Volume: calculated and measured

### CuAl2-type Ta2Ni
| source | value | notes |
|---|---|---|
| experiment | 15.69 Å³/atom | diffraction |
| experiment | 15.55 Å³/atom | diffraction |
| GGA-PBEsol | 15.21 Å³/atom | calculated |
| rVV10 | 16.05 Å³/atom | calculated |
| r²SCAN | 15.45 Å³/atom | calculated |

### C13H8Br2O (Ccc2)
| source | value | notes |
|---|---|---|
| experiment | 12.03 Å³/atom | 103 K, diffraction |
| experiment | 12.47 Å³/atom | 293 K, diffraction |
| r²SCAN+rVV10 | 11.6 Å³/atom | calculated |

### CaSn2F6 (P-1)
| source | value | notes |
|---|---|---|
| experiment | 16.73 Å³/atom | diffraction |
| GGA-PBE | 18.27 Å³/atom | calculated |
| r²SCAN+rVV10 | 15.97 Å³/atom | calculated |

### K2Hg3Ge2S8 (C2)
| source | value | notes |
|---|---|---|
| experiment | 25.76 Å³/atom | 293 K, diffraction |
| PET-OMat-S (machine-learned potential) | 27.98 Å³/atom | calculated |
| GGA-PBE | 28.02 Å³/atom | calculated |
| GGA-PBEsol | 25.76 Å³/atom | calculated |